First-principles data

Formula; Symmetry; Case; Method; Remark; net spin moment [μB per atom]; experimental value
Fe7Pd; Im-3m; -; LAK; -; 2.54; -
SbFeO3; #161; [11-20]–[0001] shear strain: +1.5%; DFT-PBE; -; 0.00; -
L10 PtFe; #123; (110) plane strained biaxially by -4.5%; DFT-r2SCAN; not the ground state; 0.00; unstrained PtFe (P4/mmm): net moment 1.7 μB/atom
CoNiAl; #8; (001) plane strained biaxially by +1%; DFT (LDA); -; 0.14; -
Ruddlesden–Popper Sr3Ru2O7; #139; -2% strain applied along the [100] axis; DFT-PBE; -; 0.31; -
ScFeGe; #189; (10-10) plane strained biaxially by +0.5%; DFT (LDA); -; 0.53; -
Na3Ag2CoO4; #31; -; PBE+U; -; 0.00; -
MnBi2S4; -; ultrathin sheet, isotropic in-plane strain of +1%; DFT-HSE06; -; 0.71; -
VNiSi; #216; -; DFT-r2SCAN; -; 0.33; -
SbFeO2F2; #15; external pressure of 4 GPa; DFT (LDA); -; 0.00; -
FeRhNiAl; #47; same cell size and shape as FeRhPtAl; DFT-PBE; -; 0.96; -
Sr3MnVO6; R-3c; -; DFT-r2SCAN; -; 0.36; -